Calculated properties

At the PBE level, CoAgCu (space group #156) shows a V/N of 13.7 A^3/atom.
At the GW (G0W0 from LDA) level, rock-salt RbCl shows a calculated smallest valence-to-conduction band gap at the same k-point of 7.711 eV. As measured, RbCl (Fm-3m) has a band gap of 8.3 eV.
At the PBE level, zinc-blende GaN shows a calculated smallest valence-to-conduction band gap at the same k-point of 1.773 eV. In experiments on GaN (F-43m), the band gap is 3.23 eV (zincblende, direct, modulated photoreflectance).
At the PBE level, a sheet of Hf4N4Cl3Br (remark: doubtful) shows a CBM depth below vacuum of 3.99 eV.
At the MACE-MPA-0 (machine-learned potential) level, NaLiAl2Se4 (space group C2221) (remark: without LO-TO splitting) shows a top zone-centre optical mode of 378 1/cm.
According to r2SCAN, ScInAlN₃ (space group #44) has a V/N of 10.9 A^3/atom.
According to MS2, InBN₂ (space group #156) has a heat of formation of 0.16 eV/atom.
According to PBEsol, Ni₄B₃ (space group #62) (biaxial ε∥ = +1.6%, (010) plane) has an electronic density of states near the Fermi level (within about 0.4 eV) of 0.333 states/eV per atom, a strain energy of 4.160 meV per atom and a mean in-plane stress σ∥ (positive = tensile) of 5.205 GPa.
According to PBE, L21 ZrCu₂Al has a crystallographic density Dx of 6.666 g/cm^3, a mean nearest-neighbour (NN) spacing of 2.707 Å, a lattice parameter a of 6.252 Å and a mean bond length between the Al site and its 8 nearest neighbours of 2.707 Å. In experiments on it, a = 6.215 Å (Cu2MnAl type).
At the PBE level, Fe5Ni2 (space group C2/m) shows a V/N of 11.5 A^3/atom.
At the PBE+U level, a sheet of MnBi₂Te₄ (-0.8% equibiaxial in-plane strain) shows a largest on-site spin moment of 4.492 μ_B.
According to LDA, a sheet of YCI (ε = +2.25% along the shortest lattice translation, zero transverse strain) has an electronic density of states near the Fermi level (within about 0.2 eV) of 0.262 states/eV per atom.
According to PBE, TiAu (space group Pm-3m) (on the lattice of TiZn) has an electronic density of states near the Fermi level (within about 0.2 eV) of 1.297 states/eV per atom, an average Fermi velocity of 2.873 10⁵ m/s, a spin polarisation of the electronic states near the Fermi level of 24.98 %, a c12 of 221.4 GPa, a c44 of 84.30 GPa and a largest on-site spin moment of 0.582 μ_B. When unstrained TiAu (orthorhombic Pmma) is measured, the ordered moment is 0.15 μB (for Ti, neutron diffraction).
According to PBE+U, KNiGa₃O₆ (space group #2) has a lattice parameter a of 7.713 Å, a cell parameter along the b axis of 7.891 Å and a c of 8.215 Å.
At the HSE06@PBE level, MgZnSn₂O₆ (space group #146) (at 8 GPa) shows a calculated smallest valence-to-conduction band gap at the same k-point of 4.161 eV.
According to r2SCAN+rVV10, WTi₄C₅ (space group #166) has a V/N of 10.1 A^3/atom.
At the optB86b-vdW level, Pb (space group #225) (remark: doubtful) shows an electronic density of states near the Fermi level (within about 0.2 eV) of 0.506 states/eV per atom.
According to PBEsol, CoPtCu (space group #107) has a net magnetic moment μ of 0.73 μ_B/atom.
At the AM05 level, HfLiGa (space group #187) shows an electronic density of states near the Fermi level (within about 0.4 eV) of 0.589 states/eV per atom.
According to PBE, InGa₂AlO₆ (space group #8) ((001)-plane biaxial strain: +1.5%, cell clamped out of plane) has a calculated electronic band gap of 1.90 eV.
According to PBE, Pt2Ni2GeSi3 (space group Pm) (-1% biaxial strain in the (100) plane) has a lattice parameter a of 5.502 Å, a cell parameter along the b axis of 3.467 Å, a c of 5.883 Å, a crystallographic density Dx of 9.833 g/cm^3, a mean nearest-neighbour (NN) spacing of 2.341 Å and a smallest first-neighbour distance of platinum of 2.380 Å.
According to PBEsol, Hf₃V₂N₅ (space group #71) (remark: doubtful) has a spin polarisation of the electronic states near the Fermi level of 8.84 % and a largest on-site spin moment of 0.229 μ_B.
At the PBE level, K₂CuBiCl₆ (space group #225) shows a crystallographic density Dx of 3.267 g/cm^3, a mean nearest-neighbour (NN) spacing of 2.765 Å, a lattice parameter a of 10.46 Å and a mean bond length between the Cl site and its 2 nearest neighbours of 2.616 Å.
According to PBE+U, NaCrGa₄O₈ (space group #53) has a V/N of 10.8 A^3/atom.